When Hf1 Li1 Zn1 (space group P-6m2) is calculated with MS0, the formation energy per atom is -0.01 eV atom⁻¹.

We ran DFT (PBEsol) on CaLaBiTe (space group R3m) and found that its formation energy per atom is -1.30 eV atom⁻¹.

When B1 F5 Li1 Na1 (space group C2/c) is calculated with PET-MAD-S 1.6 (machine-learned potential), the formation energy per atom is -3.13 eV atom⁻¹.

When Ag2 C3 Cs2 Si1 (space group Pmm2) is calculated with PBEsol+D3(BJ) (remark: doubtful: it relaxed to a cell whose proportions differ from the given one's by over 8%), the formation energy per atom is 0.71 eV atom⁻¹.

When Hg1 Li4 N2 (space group R-3m) is calculated with DFT (PBEsol), the formation energy per atom is -0.33 eV atom⁻¹.

When LaPt2As2 (space group I4/mmm) is calculated with DFT (r2SCAN), the formation energy per atom is -0.98 eV atom⁻¹.

We ran DFT-LDA on TiNi2In (space group Fm-3m) and found that its formation energy per atom is -0.41 eV atom⁻¹. Measurements on it find a formation enthalpy of -114 kJ/mol (298 K, direct reaction calorimetry).

We ran DFT (PBEsol) on Ca1 Ge1 O7 Si1 Zr1 (space group P1) and found that its formation energy per atom is -2.84 eV atom⁻¹.

We ran vdW-DF-C09 on Ga4 In3 Sb7 (space group R3m) (remark: doubtful: it includes the strain energy of another functional's geometry) and found that its formation energy per atom is -0.06 eV atom⁻¹.

We ran DFT (r2SCAN) on Pb3 S4 Sr1 (space group Pm-3m) and found that its formation energy per atom is -1.14 eV atom⁻¹.

We ran r2SCAN+D4 on As3 N4 O4 Sb1 (space group P1) (remark: doubtful: it includes the strain energy of another functional's geometry) and found that its formation energy per atom is -0.21 eV atom⁻¹.

We ran hybrid DFT (HSE06) on Ag1 Ba4 (space group Pm-3m) and found that its formation energy per atom is -0.08 eV atom⁻¹.